Calculated properties

epsilon-W<sub>2</sub>C, -0.75% biaxial strain in the (0001) plane by PBEsol -> mean density of states in a window of roughly ±0.2 eV centred on E<sub>F</sub> 0.575 states/eV per atom, strain energy 2.182 meV per atom, average in-plane stress (tensile positive) -3.907 GPa
ordered Mg<sub>0.5</sub>Zn<sub>0.5</sub>Se [#115] by LAK -> volume 25.2 Å3/atom
ordered Si<sub>0.5</sub>Ge<sub>0.5</sub> [#8], -0.8% uniaxial strain along [010] by HSE06@PBE -> theoretical band gap 0.97 eV [experiment: Si0.5Ge0.5 (alloy, amorphous): optical gap 1.45 eV (film, hydrogenated a-Si,Ge:H, about 50 at.% Ge, glow discharge, Tauc plot)]
Ge<sub>2</sub>SbAlTe<sub>5</sub> [#156] by rVV10 -> volume 29.8 Å3/atom
fluorite CaF<sub>2</sub>, +0.75% uniaxial strain along [110] by GW (G0W0 from PBE) -> theoretical band gap 10.50 eV [experiment: unstrained CaF2 (Fm-3m): band gap 12.5 eV]
copper thallium selenide Cu<sub>2</sub>TlSe<sub>2</sub> [#139], +1.5% uniaxial strain along [100] by r²SCAN -> theoretical band gap 0.00 eV
zirconium molybdenum nitride ZrMo<sub>3</sub>N<sub>4</sub> [#164] by PBEsol -> bulk modulus B 340 GPa
h-BN [#194], +1.5% uniaxial strain along [0001], other dimensions held by rev-vdW-DF2 (remark: without LO-TO splitting) -> highest optical phonon frequency at Γ 1345 1/cm [experiment: unstrained BN (hexagonal, AA' stacking, P63/mmc): highest zone-centre phonon 1366 cm⁻¹ (Raman spectroscopy)]
BiCoO<sub>2</sub>S [#25] by HSE06 -> net magnetization 0.00 μ_B/atom
bismuth oxide BiO<sub>2</sub> [#225] by WC -> mean density of states in a window of roughly ±0.4 eV centred on E<sub>F</sub> 0.567 states/eV per atom
ZrSi<sub>2</sub>GeO<sub>8</sub> [#2], at 12 GPa by r²SCAN -> theoretical smallest direct gap 3.453 eV
copper zinc tin oxide Cu<sub>2</sub>ZnSnO<sub>4</sub> [#99] by r²SCAN -> mean density of states in a window of roughly ±0.2 eV centred on E<sub>F</sub> 0.263 states/eV per atom
2H-NbSe<sub>2</sub>, +1% biaxial strain in the (0001) plane, other dimensions held by GFN1-xTB (tight binding) (remark: doubtful: it relaxed to a cell whose proportions differ from the given one's by over 8%) -> theoretical band gap 0.00 eV [experiment: unstrained NbSe2 (P63/mmc): band gap 0 eV (a metal, no gap)]
ordered AlP<sub>0.75</sub>As<sub>0.25</sub> [#38], +2.4% uniaxial strain along [010] by r²SCAN -> volume 21.4 Å3/atom
AgAl [P-6m2], +2.4% biaxial strain in the (0001) plane, other dimensions held by PET-MAD-S 1.6 (machine-learned potential) -> min. optical phonon freq. at Γ (imag. as negative) 115.2 1/cm
PbCd<sub>2</sub>SSe<sub>2</sub> [#164], +3.6% biaxial strain in the (0001) plane, other dimensions held by WC -> strain energy 26.98 meV per atom, average in-plane stress (tensile positive) 4.693 GPa
Ru-Ni-Cu compound RuNiCu<sub>3</sub> [#107], -0.8% biaxial strain in the (110) plane by r²SCAN -> volume 11.7 Å3/atom
Ca-Mg-Bi compound CaMg<sub>2</sub>Bi<sub>2</sub> [#164], -0.5% uniaxial strain along [1-100] by PET-OMat-S (machine-learned potential) -> volume 30.8 Å3/atom [experiment: unstrained CaMg2Bi2 (P-3m1): volume 29.57 Å³/atom (173 K, diffraction)]
lithium oxide Li<sub>2</sub>O [#224] by PET-OMAD-S (machine-learned potential) -> volume 11.8 Å3/atom [experiment: Li2O (Fm-3m): volume 8.26 Å³/atom (diffraction)]
SbGaNP [#6], +1.5% uniaxial strain along [001] by PBEsol -> mean density of states in a window of roughly ±0.2 eV centred on E<sub>F</sub> 0.116 states/eV per atom, strain energy 0.685 meV per atom, uniaxial stress (tension positive) 0.784 GPa
silver oxide Ag<sub>2</sub>O<sub>3</sub> [#43], +1.6% uniaxial strain along [001] by PET-OMat-S+D3(BJ) (machine-learned potential) -> volume 12.6 Å3/atom [experiment: unstrained Ag2O3 (Fdd2): volume 12.36 Å³/atom (diffraction)]
magnesium bromide MgBr<sub>2</sub> [#164], on the lattice of MgCl2 by PBE+D3(BJ)+SOC -> theoretical smallest direct gap 4.628 eV
nickel oxide NiO, atomically thin sheet, on the lattice of SnO by PBE -> mean density of states in a window of roughly ±0.4 eV centred on E<sub>F</sub> 1.002 states/eV per atom, degree of spin polarisation around E<sub>F</sub> -25.38 %, largest on-site spin moment 0.529 μ_B
γ-brass Co<sub>2</sub>Zn<sub>11</sub> by PBEsol -> volume 13.1 Å3/atom [experiment: volume 13.86 Å³/atom (296 K, diffraction)]